{"compound": "SrCaO2", "space_group": "I41/amd", "system": "+3% uniaxial strain along [110], other dimensions held", "method": "r²SCAN+D3(BJ)-ATM", "energy relative to the unstrained cell [meV/atom]": 7.890, "uniaxial stress, positive in tension [GPa]": 5.336}
{"compound": "anatase TiO2", "space_group": "I41/amd", "system": "+1.5% shear strain between [100] and [001]", "method": "r²SCAN", "remark": "without LO-TO splitting", "highest zone-center phonon [cm⁻¹]": 631, "measured": "unstrained TiO2 (anatase, I41/amd): highest zone-centre phonon = 639 cm⁻¹ (powder, Raman)"}